SevenNet-l3i5 (machine-learned potential) gives ScAlO3 (R-3) a stiffness matrix element C44 of 94.70 GPa, a ν (Hill average) of 0.297, a polycrystalline P-wave velocity of 8.988 km s⁻¹, a polycrystalline shear wave velocity of 4.833 km s⁻¹ and a Debye temperature from elastic constants of 738.5 K. In the lab, ScAlO3 (Pnma) shows a longitudinal speed of sound of 9.25 km/s (polycrystal, bulk density 4.15 g/cm3) and a transverse speed of sound of 4.86 km/s (polycrystal, bulk density 4.15 g/cm3).
MEAM (force field) gives FeCoNi2 (P4mm) a stiffness matrix element C44 of 89.07 GPa, a ν (Hill average) of 0.329, a polycrystalline P-wave velocity of 5.820 km s⁻¹, a polycrystalline shear wave velocity of 2.940 km s⁻¹ and a Debye temperature from elastic constants of 438.2 K.
GGA-PBEsol predicts that La2MnGa6 (Fm-3m) has a stiffness matrix element C44 of 36.12 GPa and a maximum spin magnetic moment on a single atom of 2.453 μ_B.
PET-OMat-S (machine-learned potential) gives Rh3AgCu4 (P3m1) a stiffness matrix element C44 of 46.97 GPa and a ν (Hill average) of 0.327.
PET-OMAD-S (machine-learned potential) predicts that chalcopyrite CuInSe2 has a stiffness matrix element C44 of 29.91 GPa, a ν (Hill average) of 0.350, a polycrystalline P-wave velocity of 3.871 km s⁻¹, a polycrystalline shear wave velocity of 1.857 km s⁻¹ and a Debye temperature from elastic constants of 215.3 K. In experiments on CuInSe2 (I-42d), the Poisson's ratio is 0.35 (polycrystal, 295 K, from pulse-echo speeds of sound), the longitudinal speed of sound is 3.77 km/s (diamond-like, literature experiment), the transverse speed of sound is 2.1 km/s (diamond-like, literature experiment) and the Debye temperature is 218 K (chalcopyrite).
MACE-MPA-0 (machine-learned potential) predicts that Au4Ag (R-3m) has a stiffness matrix element C44 of 18.63 GPa.
PET-MAD-S 1.6 (machine-learned potential) gives In2Al3P3As2 (R3m) a stiffness matrix element C44 of 31.86 GPa, a ν (Hill average) of 0.274, an empirical-model Hv of 5.487 GPa, a polycrystalline P-wave velocity of 5.462 km s⁻¹, a polycrystalline shear wave velocity of 3.050 km s⁻¹ and a Debye temperature from elastic constants of 352.8 K.
GGA-PBEsol gives ScIn3O6 (R3) a stiffness matrix element C44 of 65.66 GPa, a maximum zone-centre phonon frequency ω_max of the modelled cell of 603.5 cm⁻¹, a ν (Hill average) of 0.328, a polycrystalline P-wave velocity of 6.345 km s⁻¹, a polycrystalline shear wave velocity of 3.210 km s⁻¹ and a Debye temperature from elastic constants of 461.6 K.
GGA-PBEsol gives In3P2Sb (I-4m2) a stiffness matrix element C44 of 33.50 GPa, a ν (Hill average) of 0.300, a polycrystalline P-wave velocity of 4.201 km s⁻¹, a polycrystalline shear wave velocity of 2.245 km s⁻¹ and a Debye temperature from elastic constants of 245.2 K.
PET-MAD-S 1.6 (machine-learned potential) predicts that CaCd3Si (P4/nmm) has a stiffness matrix element C44 of 15.28 GPa.
PET-OMAD-S (machine-learned potential) predicts that Ag2Cu2Al (I4mm) has a stiffness matrix element C44 of 69.81 GPa, a ν (Hill average) of 0.386, a polycrystalline P-wave velocity of 4.301 km s⁻¹, a polycrystalline shear wave velocity of 1.855 km s⁻¹ and a Debye temperature from elastic constants of 258.3 K.
PET-OMat-S (machine-learned potential) gives ordered AlSb0.5As0.5 (P-4m2) a stiffness matrix element C44 of 41.97 GPa.
PET-MAD-S 1.6 (machine-learned potential) predicts that ordered WGe0.4Si1.6 (I4mm) has a stiffness matrix element C44 of 175.8 GPa and a ν (Hill average) of 0.163.
PET-OMat-S (machine-learned potential) gives ordered Sn0.5Si0.3Ge0.2 (R3m) a stiffness matrix element C44 of 23.76 GPa, a maximum zone-centre phonon frequency ω_max of the modelled cell of 350.2 cm⁻¹ and a ΔH_mix relative to SnGe (R3m) and SnSi (R3m) of 7.367 meV per atom.
rVV10 gives Sc2Ge2S5 (P-3m1) a stiffness matrix element C44 of 13.86 GPa.
rigid-ion Morse (force field) gives MgZnSi2O6 (R3) a stiffness matrix element C44 of 63.71 GPa, a ν (Hill average) of 0.322, a polycrystalline P-wave velocity of 8.249 km s⁻¹, a polycrystalline shear wave velocity of 4.229 km s⁻¹ and a Debye temperature from elastic constants of 674.0 K.
MACE-MPA-0 (machine-learned potential) gives Sr2LaRuO6 (R-3) a stiffness matrix element C44 of 30.23 GPa, a maximum zone-centre phonon frequency ω_max of the modelled cell of 690.7 cm⁻¹, a ν (Hill average) of 0.361, a polycrystalline P-wave velocity of 5.373 km s⁻¹, a polycrystalline shear wave velocity of 2.505 km s⁻¹ and a Debye temperature from elastic constants of 339.6 K.
MACE-MPA-0 (machine-learned potential) gives ScGaO3 (R32) a stiffness matrix element C44 of 68.35 GPa, a maximum zone-centre phonon frequency ω_max of the modelled cell of 628.0 cm⁻¹, a ν (Hill average) of 0.311, a polycrystalline P-wave velocity of 7.536 km s⁻¹, a polycrystalline shear wave velocity of 3.943 km s⁻¹ and a Debye temperature from elastic constants of 590.6 K.
PET-MAD-S 1.6 (machine-learned potential) gives PdCoOSe (R3m) a stiffness matrix element C44 of 25.98 GPa, a ν (Hill average) of 0.354, a polycrystalline P-wave velocity of 5.094 km s⁻¹, a polycrystalline shear wave velocity of 2.420 km s⁻¹ and a Debye temperature from elastic constants of 337.8 K.
MACE-MPA-0 (machine-learned potential) gives LiInAg6O4 (R-3m) a stiffness matrix element C44 of 3.08 GPa and a maximum zone-centre phonon frequency ω_max of the modelled cell of 568.3 cm⁻¹.
PET-MAD-S 1.6 (machine-learned potential) gives HfZr3Nb4N8 (P-6m2) a stiffness matrix element C44 of 160.6 GPa, a maximum zone-centre phonon frequency ω_max of the modelled cell of 669.3 cm⁻¹, a ΔH_mix relative to ZrNbN2 (P3m1) and HfNbN2 (P3m1) of -0.828 meV per atom, a ν (Hill average) of 0.208, a polycrystalline P-wave velocity of 7.444 km s⁻¹ and a polycrystalline shear wave velocity of 4.521 km s⁻¹.
SevenNet-0 (machine-learned potential) gives Hf2TaC3 (I4/mmm) a stiffness matrix element C44 of 109.1 GPa.
PET-OMat-S (machine-learned potential) gives TiVMnCo (P4mm) a stiffness matrix element C44 of 68.58 GPa, a ν (Hill average) of 0.315, a polycrystalline P-wave velocity of 6.402 km s⁻¹, a polycrystalline shear wave velocity of 3.328 km s⁻¹ and a Debye temperature from elastic constants of 477.9 K.
GGA-PBEsol gives Cd2AsCl (P3m1) (remark: doubtful) a stiffness matrix element C44 of 6.58 GPa, a ν (Hill average) of 0.400, a polycrystalline P-wave velocity of 2.930 km s⁻¹, a polycrystalline shear wave velocity of 1.194 km s⁻¹ and a Debye temperature from elastic constants of 131.4 K.